Cu₂SiTe₂Se (Cmc2₁); r²SCAN; stiffness coefficient c44 20.0 GPa; stiffness coefficient c55 25.0 GPa; stiffness coefficient c66 29.9 GPa
Sc4Ru2RhIn (R-3m); r²SCAN; compression modulus 128 GPa
intermetallic Y₃Pt₂Ga₄ (C2/m); r²SCAN; calculated band-gap energy (incl. SOC) 0.00 eV
hexagonal Cs₂NaFeF₆ (R3̄m); r2SCAN+U; average volume per atom 17.2 A^3/atom [lab value: volume 17.39 Å³/atom (diffraction)]